DFT (LDA) predicts that the neutral phosphorus vacancy (site 4 of 4) in InAl₂BP₄ [Pm] (simulation box of 32 atoms) has a computed largest energy gap near the Fermi level of 0.394 eV and a computed energy gap between occupied and unoccupied states of 0.000 eV. DFT-HSE06 gives a zinc-for-gallium substitution (next to 1 In, 1 S and 2 Se) in a sheet of In₃GaSe₃S (substituted fraction x = 1/4) a computed largest energy gap near the Fermi level of 1.009 eV, a computed energy gap between occupied and unoccupied states of 0.873 eV, a net magnetic moment of the simulation cell (spin only) of 1 μB and a largest local spin magnetic moment μ_spin of 0.151 μB. DFT-HSE06 gives Ga7PAs4Sb2 [C2] a computed largest energy gap near the Fermi level of 0.911 eV and a computed energy gap between occupied and unoccupied states of 0.911 eV. DFT-HSE06 gives Au substituting for Cd (site 1 of 2) in Cd2HgSe3 [R3] (1 in 8) a computed largest energy gap near the Fermi level of 0.473 eV and a computed energy gap between occupied and unoccupied states of 0.000 eV. DFT-HSE06 gives the neutral magnesium vacancy (site 2 of 2) in Mg₂SnSiN₄ [P2₁] (simulation box of 32 atoms) a computed largest energy gap near the Fermi level of 1.547 eV, a computed energy gap between occupied and unoccupied states of 1.234 eV, a net magnetic moment of the simulation cell (spin only) of 2 μB and a largest local spin magnetic moment μ_spin of 0.604 μB. DFT-HSE06 predicts that Re substituting for Ge in Cu2ZnGeTe4 [I-42m] (1 in 5) has a computed largest energy gap near the Fermi level of 0.344 eV and a computed energy gap between occupied and unoccupied states of 0.000 eV. When undoped Bi2OS2 (tetragonal layered, CeOBiS2 type, P4/nmm) is measured, the band gap is 0.99 eV (powder, diffuse reflectance). HSE06+D3(BJ) predicts that a phosphorus-for-sulfur substitution (4-fold site) in Bi₂OS₂ [Cmme] (substituted fraction x = 1/12) (remark: doubtful: a missing or small moment may come from starting with too little spin, or none) has a computed largest energy gap near the Fermi level of 0.835 eV, a computed energy gap between occupied and unoccupied states of 0.000 eV, a net magnetic moment of the simulation cell (spin only) of 0.000 μB and a largest local spin magnetic moment μ_spin of 0.000 μB. DFT-HSE06 gives a neutral native mercury interstitial in BeHgS₂ [R3m] (simulation box of 28 atoms) a computed largest energy gap near the Fermi level of 1.931 eV and a computed energy gap between occupied and unoccupied states of 1.931 eV. DFT-HSE06 predicts that Cd₂ZnS₂Se [P1] has a computed largest energy gap near the Fermi level of 1.892 eV and a computed energy gap between occupied and unoccupied states of 1.892 eV. DFT-HSE06 predicts that a neutral C-on-N antisite in CsNiC2N2Br [I4/mmm] (28-atom cell) (remark: doubtful) has a computed largest energy gap near the Fermi level of 1.420 eV. TPSSh gives InSiTe₃ [P3̄1m] a computed largest energy gap near the Fermi level of 0.925 eV and a computed energy gap between occupied and unoccupied states of 0.925 eV. DFT-r2SCAN gives a neutral native cadmium interstitial in MgCd₂HgTe₄ [I4̄2m] (simulation box of 40 atoms) a computed largest energy gap near the Fermi level of 0.972 eV and a computed energy gap between occupied and unoccupied states of 0.336 eV. PBEsol0 gives CdHgTe₂ [I4̄2d] a computed largest energy gap near the Fermi level of 1.104 eV and a computed energy gap between occupied and unoccupied states of 1.104 eV. HISS gives Te substituting for S (next to 1 Sn and 2 Ti) in a sheet of Hf2Ti2SnS10 (1 in 30) a computed largest energy gap near the Fermi level of 1.663 eV and a computed energy gap between occupied and unoccupied states of 1.663 eV. DFT (LDA) predicts that a tin-for-niobium substitution in ScGeNbO₆ [P4₂nm] (substituted fraction x = 1/4) has a computed largest energy gap near the Fermi level of 2.090 eV and a computed energy gap between occupied and unoccupied states of 0.000 eV. DFT-r2SCAN predicts that a sulfur-for-oxygen substitution (next to 2 Ca and 2 Hf) in perovskite CaHfO₃ (substituted fraction x = 1/24) has a computed largest energy gap near the Fermi level of 4.405 eV and a computed energy gap between occupied and unoccupied states of 4.405 eV. r2SCAN+D3(BJ)-ATM predicts that a tellurium-for-arsenic substitution (site 3 of 3) in Ga₇P₂As₅ [I4̄m2] (substituted fraction x = 1/10) has a computed largest energy gap near the Fermi level of 1.136 eV and a computed energy gap between occupied and unoccupied states of 0.000 eV. GW (G0W0@PBEsol) predicts that a neutral O vacancy (site 3 of 4) in MgHfTi2O7 [C2] (33-atom cell) has a computed largest energy gap near the Fermi level of 2.941 eV and a computed energy gap between occupied and unoccupied states of 2.862 eV. PBEsol+U predicts that a gallium-for-tin substitution in Na₂MnSnSe₄ [I4̄] (substituted fraction x = 1/4) has a computed largest energy gap near the Fermi level of 1.131 eV and a computed energy gap between occupied and unoccupied states of 0.000 eV. DFT-HSE06 gives Sc2In3Ga3N8 [Cm] a computed largest energy gap near the Fermi level of 2.242 eV and a computed energy gap between occupied and unoccupied states of 2.242 eV. MS-B86bl gives a fluorine-for-oxygen substitution (site 1 of 2) in LaFeAl₂O₆ [R3] (16.7% F doping) (remark: not the ground state; doubtful) a computed largest energy gap near the Fermi level of 1.204 eV. As measured, CuAlSe2 (I-42d) has a band gap of 2.65 eV. DFT-HSE06 gives chalcopyrite CuAlSe2 [I-42d] a computed largest energy gap near the Fermi level of 2.276 eV and a computed energy gap between occupied and unoccupied states of 2.276 eV. HISS gives a copper-for-nickel substitution in LiZrNiIn [F4̄3m] (substituted fraction x = 1/8) a computed largest energy gap near the Fermi level of 0.566 eV and a computed energy gap between occupied and unoccupied states of 0.000 eV. DFT-HSE06 gives CsLiCdO2 [C2/m] a computed largest energy gap near the Fermi level of 2.905 eV and a computed energy gap between occupied and unoccupied states of 2.905 eV. When undoped LiInSe2 (Pna21) is measured, the band gap is 2.86 eV. DFT-r2SCAN gives a chlorine-for-selenium substitution in LiInSe₂ [I4₁/amd] (substituted fraction x = 1/16) a computed largest energy gap near the Fermi level of 0.526 eV and a computed energy gap between occupied and unoccupied states of 0.000 eV. In the lab, KTa0.5Nb0.5O3 (alloy) shows a band gap of 3.6 eV. DSH predicts that K2TaNbO6 [Imm2] has a computed largest energy gap near the Fermi level of 4.424 eV and a computed energy gap between occupied and unoccupied states of 4.424 eV. Experiment gives As2Te3 (C2/m) a band gap of 1.0 eV (monoclinic, 0 K). rVV10 predicts that alpha-As₂Te₃ has a computed largest energy gap near the Fermi level of 0.361 eV and a computed energy gap between occupied and unoccupied states of 0.361 eV. DFT-HSE06 gives a tin-for-silicon substitution (site 2 of 3) in Ge₂Si₃ [I4̄m2] (substituted fraction x = 1/18) a computed largest energy gap near the Fermi level of 0.992 eV and a computed energy gap between occupied and unoccupied states of 0.992 eV. DFT-PBEsol gives the neutral sulfur vacancy in Cd₂Hg₂SSe₃ [P3m1] (simulation box of 32 atoms) a computed largest energy gap near the Fermi level of 0.494 eV and a computed energy gap between occupied and unoccupied states of 0.494 eV. DD-r2SCANH predicts that a bismuth-for-selenium substitution in YSeF [P6₃/mmc] (substituted fraction x = 1/18) (remark: doubtful) has a computed largest energy gap near the Fermi level of 1.120 eV and a computed energy gap between occupied and unoccupied states of 1.120 eV. TASK gives a neutral native zinc interstitial in Zn₄SSe₂Te [Amm2] (simulation box of 32 atoms) a computed largest energy gap near the Fermi level of 1.510 eV and a computed energy gap between occupied and unoccupied states of 1.510 eV. PBE0 gives ReGe₅N₆O₃ [P1] (far configuration) (remark: doubtful) a computed largest energy gap near the Fermi level of 2.323 eV.